Computed values

BaHgO2 (P63/mmc)
functional: HSE06 hybrid DFT
volume: 23.9 Å³ per atom
experiment: BaHgO2 (P6322): volume = 20.59 Å³/atom (diffraction)

CoMgSb (F$\bar{4}$3m, #216)
functional: MACE-MPA-0 (machine-learned potential)
E$_f$: -0.17 eV atom⁻¹

Hf$_3$TaNi$_2$ (Fmm2, #42)
functional: PBEsol+DMFT
largest lasting magnetic moment of any d shell in the paramagnetic regime: 0.032 μ_B
max. instantaneous d moment: 1.050 μ_B
ratio of the quasiparticle effective mass to the band mass: 1.044

HfTa$_2$C$_2$ (C2/m, #12)
functional: DFT (PBEsol)
DOS within ~0.4 eV of E$_F$: 0.314 states/eV per atom
highest zone-center phonon frequency of the computed cell: 719.2 cm⁻¹